First-principles data

monoclinic Zn₂SeTe (space group No. 6) | PBE | effective mass of electrons: 0.10 m₀
triclinic copper metavanadate (space group No. 2) | PBEsol | length of lattice vector a: 3.589 angstrom | unit-cell edge length b: 4.933 angstrom | unit cell dimension c: 6.700 angstrom | density: 3.869 g/cm³ | mean nearest-neighbour (NN) spacing: 1.734 angstrom | d_min(V–first shell): 1.661 angstrom [observed: a = 3.543 Å (diffraction, on the paper's own axes)]
cubic TiZrCa₂O₆ (space group No. 225) | PBEsol | relative total energy (P4/mmm phase taken as zero): -15.45 meV atom⁻¹
hexagonal MoWS₄ (space group No. 187) | r2SCAN+rVV10 | atomic volume: 18.1 Å³/atom